We ran GW (G0W0 from PBE) on Al$_{3}$ScN$_{4}$ in #221 (P = 4 GPa) and found that its calculated electronic band gap is 3.6 eV. As measured, Zn3CdSe4 (alloy, F-43m) has a band gap of 2.46 eV (film, 15 K, photoluminescence). We ran PBE on Zn$_{3}$CdSe$_{4}$ in #25 ((100) plane strained biaxially by +1.2%) and found that its calculated electronic band gap is 0.8 eV. When SnAl7 in P4/mmm (on the lattice of GaAl7) is calculated with r²SCAN, the calculated electronic band gap is 0.0 eV. When a sheet of SnSe2 (-1.2% biaxial strain in its plane) is calculated with LDA, the calculated electronic band gap is 0.6 eV. We ran GW (G0W0 from PBE) on La$_{3}$BePS$_{4}$ in #215 ((001) plane strained biaxially by +2%) and found that its calculated electronic band gap is 2.1 eV. When PtRb$_{2}$H$_{4}$ in #139 is calculated with optB88-vdW, the calculated electronic band gap is 2.4 eV. Experimentally, unstrained Sb2Te3 (layered quintuple-layer structure, R-3m) has a band gap of 0.2 eV (scanning tunneling spectroscopy). When Sb$_{2}$Te$_{3}$ in #62 ((100) plane strained biaxially by +1%) is calculated with r2SCAN0 (remark: doubtful), the calculated electronic band gap is 1.5 eV. When Co$_{8}$Sb$_{3}$As in #99 (spin-unpolarized) is calculated with optB86b-vdW, the calculated electronic band gap is 0.0 eV. Experiment gives MgGeN2 (Pna21) a band gap of 4.28 eV (film, optical transmittance). When MgGeN2 in P3m1 (+0.5% biaxial strain in the (0001) plane) is calculated with HSE06, the calculated electronic band gap is 1.4 eV. When Hf3Nb3Al2C4 in P3m1 is calculated with PBE, the calculated electronic band gap is 0.0 eV. We ran PBE on Zn$_{2}$HgMgTe$_{4}$ in #115 and found that its calculated electronic band gap is 0.7 eV. We ran PBE on La2TiFeS6 in Fm-3m and found that its calculated electronic band gap is 0.0 eV. As measured, unstrained Ga2O3 (α, corundum, R-3c) has a band gap of 5.1 eV. We ran PW91 on α-Ga$_{2}$O$_{3}$ in #167 (+2% [0001] uniaxial strain) and found that its calculated electronic band gap is 2.7 eV. When Te2MoO9 in P4/mmm is calculated with PBE, the calculated electronic band gap is 0.0 eV. We ran HSE06@PBE on RuLaSrBaO$_{6}$ in #146 ((0001) plane strained biaxially by -4.5%) and found that its calculated electronic band gap is 2.2 eV. We ran HSEsol on Zr$_{2}$HfGeO$_{8}$ in #25 and found that its calculated electronic band gap is 2.2 eV.